Calculated properties

| formula | space group | case | functional | remark | result | expt. |
|---|---|---|---|---|---|---|
| Sb₂Se₂Te | C2/m | - | DFT-LDA | doubtful: the gap is so narrow that the bands may be crossed or inverted | theoretical energy band gap 0.08 eV | - |
| RuNiSi(10-10) slab | P-62m | thickness t = 17.3 Å | DFT-LDA | - | density of electronic states g(E) within roughly 0.2 eV on either side of the Fermi level 1.093 states/eV per atom | - |
| Bi2AlGaO6 | R3 | - | r²SCAN+rVV10 | - | formation energy per atom -2.03 eV per atom | - |
| CdMnCl₄ | C2/m | ultrathin sheet, layer count 1 | DFT-LDA | - | formation energy per atom -1.22 eV per atom | - |
| TiMo₂SiC₄ | P3m1 | neutral carbon-site vacancy (site 6 of 8), 48-atom supercell, referenced to the pure elements | DFT (PBEsol) | - | E_form 0.50 eV | - |
| 3R-MoTe2 | R3m | - | PET-OMat-S (machine-learned potential) | doubtful: it includes the strain energy of another functional's geometry | formation energy per atom -0.27 eV per atom | MoTe2 (P21/m): formation enthalpy -84 kJ/mol (powder, 298.15 K, quoted from O'Hare and Hope) |
| TiNbO₄ | Cmmm | - | DFT (PBE) | - | density of electronic states g(E) within roughly 0.2 eV on either side of the Fermi level 0.567 states/eV per atom | - |
| Co₂GeSi(001) slab | P2₁ | thickness t = 13.7 Å | DFT (r2SCAN) | - | work function 4.59 eV | - |
| PtPdMg2 | C2/m | (010) surface, 6.0 Å film | DFT (PBE) | - | mean nearest-neighbour (NN) spacing 2.657 Å; slab thickness d between the centres of the outermost atoms 4.996 Å; shortest nearest-neighbor distance 2.591 Å | - |
| NaCd₃ | Fm-3m | - | MACE-MPA-0 (machine-learned potential) | - | bulk modulus B_0 28 GPa | - |
| L12 FePd3 | Pm-3m | (111) surface, 9.0 Å film | DFT (PBE) | - | work function 4.96 eV | - |
| CdMnSSe(11-20) slab | R3m | thickness t = 3.8 Å | DFT-LDA | not the ground state; doubtful: it includes the strain energy of another functional's geometry | specific surface energy 0.47 J/m^2 | - |
| Ga₂TeS | - | ultrathin sheet | HSE06@PBE | doubtful | ionization energy 5.91 eV | - |
| SnGeSi(11-20) slab | P3m1 | film thickness: 4.2 Å, termination: H | optB86b-vdW | - | CBM depth below vacuum 3.19 eV | - |
| 2H-zinc(II) selenide(10-10) slab | - | thickness t = 10.5 Å | DFT (PBE) | - | ionization energy 5.69 eV | ZnSe (F-43m): ionisation energy 6.7 eV (sum of band gap and electron affinity) |
| HfZr₃Sn₄Se₁₆ | - | ultrathin sheet | PET-MAD-S 1.6 (machine-learned potential) | - | formation energy per atom -0.94 eV per atom | - |